| compound | symmetry | case | theory | remark | result | experiment |
|---|---|---|---|---|---|---|
| GeSc$_2$Te$_4$ | #160 | - | TM | doubtful: it includes the strain energy of another functional's geometry | E$_f$ -0.88 eV/atom | - |
| BaSrSn2Te4 | P2/m | - | rev-vdW-DF2 | - | electron band mass 0.20 m_e | - |
| Au$_2$CuTa$_4$ | #65 | on the lattice of Ta4CuNi2 | EAM (force field) | - | lowest q = 0 optical phonon frequency ν$_{opt}$ (minus sign if imaginary) 56.24 cm⁻¹ | - |
| Zn$_2$Cd$_3$Se$_2$Te$_3$ | #44 | - | LDA | - | E$_f$ -0.45 eV/atom | - |
| InTlNa$_2$Br$_4$ | #10 | - | HSE06 | without LO-TO splitting | highest Γ-point phonon frequency 142 cm⁻¹ | - |
| NiLaSi$_2$ | #166 | on the lattice of SrNiSi2 | HISS | without LO-TO splitting | highest Γ-point phonon frequency 331 cm⁻¹ | - |
| MoMgSrBaO$_6$ | #216 | at 20 GPa | DD-r²SCANH | - | calculated lowest direct bandgap 4.398 eV | - |
| Al$_4$Ni | #166 | - | r²SCAN+SOC | - | electronic DOS in a window of about ±0.2 eV centered on the Fermi energy 0.391 states/eV per atom | - |
| delafossite GaCuO$_2$ | - | at 5 GPa | PBEsol+D3 | - | volume 10.6 Å3/atom | GaCuO2 (R-3m) at ambient pressure: volume = 11.32 Å³/atom (diffraction) |
| HfNb3V2N6 | P3m1 | - | HSE06 | - | E$_f$ -1.22 eV/atom | - |
| CdPdTi$_6$ | #200 | - | r2SCAN | - | volume 16.7 Å3/atom | - |
| Na₂ScTe₄Y | P2/m, no. 10 | - | PET-MAD-S 1.6+D3(BJ) (machine-learned potential) | - | arithmetic mean of the Voigt and Reuss shear moduli 21.86 GPa; Young's modulus (Voigt–Reuss–Hill average) 54.28 GPa; maximum phonon frequency at Γ (simulation cell) 234.6 cm⁻¹; ν (Hill average) 0.242; aggregate compressional wave velocity V$_P$ 3.626 km/s; polycrystalline transverse sound velocity 2.116 km/s | - |